DFT results

formula, symmetry, system, expt., theory, remark, result
Ga2O3, Pbcn, "+2% [001] uniaxial strain, lateral dimensions fixed", "Ga2O3 (C2/m): highest zone-centre phonon 767 cm⁻¹ (at room temperature, by Raman scattering, on a single crystal)", r²SCAN, without LO-TO splitting, highest-frequency Γ mode without LO–TO splitting 706 cm-1
Co4Ti3Al, Im-3m, -, -, WC, -, mean density of states in a window of roughly ±0.2 eV centred on EF 0.796 states/eV per atom; electron spin polarization in an energy window around EF 35.34 %; maximum local spin moment 0.713 μ_B